Calculated properties

crystal, symmetry, case, method, remark, DFT-LDA bandgap E_g [eV], experiment
LiTl₂LuF₆, "Fm3̄m, cubic", compare: mixture, LDA, -, 4.05, -
CaNi₅Si₃, "Cmcm, orthorhombic", compare: mixture, LDA, -, 0.00, -
tetragonal PdBi₂, -, compare: structure, LDA, -, 0.00, "band gap 0 eV (a metal, no gap)"
Na₃AsF₆, "C2/m, monoclinic", compare: mixture, LDA, -, 4.67, -
La₂Be₂TiO₇, "P4̄2₁m, tetragonal", compare: mixture, LDA, -, 3.69, -
KPbIF₂, "I4mm, tetragonal", compare: structure, LDA, -, 2.63, -
RbLuHfO₄, "Pmc2₁, orthorhombic", compare: mixture, LDA, -, 3.79, -
Li₂Cr₂Si₂O₁₁, "P1, triclinic", compare: mixture, LDA, -, 2.52, -
rock-salt SnS, Fm-3m, compare: structure, LDA, -, 0.00, "SnS (orthorhombic layered, Pnma): band gap 1.15 eV (80 K, optical absorption)"
LiH₆AsO₆, "R3, rhombohedral", compare: mixture, LDA, -, 4.54, -
LiErRh₂, "Fm3̄m, cubic", compare: mixture, LDA, 4f levels left out, 0.00, -
Ca₃HgTl, "Pmc2₁, orthorhombic", compare: mixture, LDA, -, 0.00, -
ThZrO₄, "C2/c, monoclinic", compare: mixture, LDA, -, 4.31, -
Hf₇Sn₃O₂₀, "Pc, monoclinic", compare: mixture, LDA, -, 2.95, -
BaMg₂Sb₂, "I4/mmm, tetragonal", compare: structure, LDA, -, 0.16, -